Computed values

PET-OMat-S (machine-learned potential) gives Mg2Zn3 (R-3m, no. 166) a Hill-averaged shear modulus GH of 18.14 GPa, a Young's modulus (Voigt–Reuss–Hill average) of 48.31 GPa, a c11 of 66.05 GPa, a c12 of 40.44 GPa, a c13 of 30.13 GPa and a c33 of 99.59 GPa.
GW (G0W0 from HSE06) gives K2BeO2 (I4/mmm) a calculated Eg of 5.62 eV.
PBEsol gives Cu2GeS2Te (Imm2, no. 44) (-2% uniaxial strain along [010]) a lowest optical phonon frequency at Γ (imaginary shown as negative) of 66.89 1/cm.
PET-OMat-S (machine-learned potential) gives B2Mn2Rh (Cmmm, no. 65) an incompressibility of 185 GPa.
PBEsol predicts that AgCdH6Ir (F-43m, no. 216) (remark: without LO-TO splitting) has a highest Γ-point phonon frequency of 2068 1/cm.
PET-MAD-S 1.6 (machine-learned potential) gives Be2CdSe4Zn (Amm2, no. 38) a Hill-averaged shear modulus GH of 32.83 GPa, a Young's modulus (Voigt–Reuss–Hill average) of 84.00 GPa, a νH of 0.280, a longitudinal wave velocity of the polycrystalline aggregate of 4.627 km/s, a polycrystalline transverse sound velocity of 2.559 km/s and a ΘD (elastic) of 306.8 K.
WC gives CuNb (Pmmn, no. 59) a density of electronic states g(E) within roughly 0.2 eV on either side of the Fermi level of 0.609 states/eV per atom and a mean Fermi velocity ⟨vF⟩ of 3.710 10⁵ m/s.
r2SCAN gives AsCa2LiNaP (Pm, no. 6) (2 + 2 superlattice) (remark: doubtful) an effective mass of electrons of 0.63 m₀.
PBEsol gives AsSeY2 (Pmmn, no. 59) an E_form of -1.78 eV per atom.
HSE06 gives Ag2Cu3Ta (P4mm, no. 99) a calculated Eg of 0.00 eV.
rSCAN predicts that LiNOPb (R3m, no. 160) (remark: doubtful: it includes the strain energy of another functional's geometry) has an E_form of -0.49 eV per atom.
LC-ωPBE+SOC gives HfS6Se2Sn3 (R-3m, no. 166) a calculated Eg of 5.70 eV.
LDA predicts that Mo3Se4Te4W (P3m1, no. 156) has a calculated Eg of 0.50 eV.
r2SCAN gives Pb2CrSbO6 (C2/m) a polycrystalline transverse sound velocity of 2.947 km/s and a ΘD (elastic) of 422.2 K.
HSE12s predicts that B3Mo (R-3m, no. 166) (+0.8% biaxial strain in the (0001) plane) has a lowest optical phonon frequency at Γ (imaginary shown as negative) of 264.8 1/cm.
SCAN+rVV10 predicts that O5TeTi3 (P31m, no. 157) has an atomic volume of 16.6 Å³/atom.
r2SCAN gives MgIn2HfO6 (R3) (-4.5% uniaxial strain along [11-20], other dimensions held) a lowest optical phonon frequency at Γ (imaginary shown as negative) of 128.8 1/cm.
HSE06 predicts that Ge2NbTi3 (I4mm, no. 107) has a density of electronic states g(E) within roughly 0.2 eV on either side of the Fermi level of 0.584 states/eV per atom.
HSE06 predicts that Ba2O9SrW2 (R-3m, no. 166) (+1.12% shear strain between [1-100] and [0001]) has a calculated minimum direct band gap of 4.142 eV.
PBEsol predicts that alpha-P2Zn (P4_32_12, no. 96) (-2.25% uniaxial strain along [001]) (remark: without LO-TO splitting) has a highest Γ-point phonon frequency of 479 1/cm.
r²SCAN+SOC gives CoLa2NiO6 (R-3, no. 148) (remark: doubtful: the run may have ended in a false, metastable or unconverged electronic or spin state) a magnetic moment of 0.29 μ_B/atom.
HSE06 predicts that Al3Hf2Pd (R-3m, no. 166) has an atomic volume of 17.0 Å³/atom.
Experimentally, unstrained MnSi (B20 cubic, P213) has a highest zone-centre phonon of 450.9 cm⁻¹ (single crystal, 40 K, inelastic neutron scattering). PBEsol predicts that B20 MnSi (P2_13, no. 198) (+2.25% biaxial strain in the (001) plane) (remark: without LO-TO splitting) has a highest Γ-point phonon frequency of 462 1/cm.
DD-RSH-CAM gives Br4O4Sc3V (Fmm2, no. 42) (at 1.5 GPa) a magnetic moment of 0.17 μ_B/atom.